{"compound": "VB", "space_group": "P2₁/m, no. 11", "method": "GGA-PBEsol", "atomic volume [Å3/atom]": 9, "lab value": "VB (Cmcm): volume 9.16 Å³/atom (295 K, diffraction)"}
{"compound": "Mn₂Pt₁₀AsP", "space_group": "I4/mmm, no. 139", "method": "GGA-PBEsol", "atomic volume [Å3/atom]": 15}